First-principles data

PdCrO2 [R-3m]; vdW-DF2; lattice parameter a 3.014 angstrom; c lattice constant 18.653 angstrom [lab value: a = 2.923, c = 18.093 Å (delafossite, 300 K, hexagonal setting, synchrotron X-ray powder diffraction)]
K3SmGa3B12S12I [P6322]; HSEsol; lattice parameter a 12.865 angstrom; c lattice constant 9.214 angstrom [lab value: a = 12.921, c = 9.318 Å (293 K, diffraction)]
orthorhombic Ba2InTe5Y [Cmc21]; GGA-PBE; lattice parameter a 4.576 angstrom; lattice constant b 20.556 angstrom; c lattice constant 14.282 angstrom [lab value: a = 4.514, b = 20.087, c = 14.093 Å (153 K, X-ray diffraction, on the paper's own axes)]
Heusler Co2GeMn; revPBE; lattice parameter a 5.767 angstrom [lab value: a = 5.76 Å (polycrystal, 295 K, X-ray diffraction)]
C14 Mn2Ti; r²SCAN; lattice parameter a 4.993 angstrom; c lattice constant 7.914 angstrom [lab value: a = 4.81, c = 7.88 Å (MgZn2 type (C14))]
monoclinic NaP2S6Sm [P21/c]; PBE+D3; lattice parameter a 11.440 angstrom; lattice constant b 7.263 angstrom; c lattice constant 10.956 angstrom; unit cell parameter beta 111.52 °
weissbergite (thallium antimony sulfide) [P-1]; optB88-vdW; lattice parameter a 6.181 angstrom; lattice constant b 6.576 angstrom; c lattice constant 11.914 angstrom; α 103.63 °; unit cell parameter beta 96.91 °; angle between the a and b axes 106.13 ° [lab value: a = 6.123, b = 6.293, c = 11.838 Å (on the paper's own axes)]
parawollastonite-type cadmium metasilicate; HSEsol; lattice parameter a 6.926 angstrom; lattice constant b 7.229 angstrom; c lattice constant 14.973 angstrom; unit cell parameter beta 94.95 ° [lab value: a = 6.946, b = 7.256, c = 15.07 Å (on the paper's own axes)]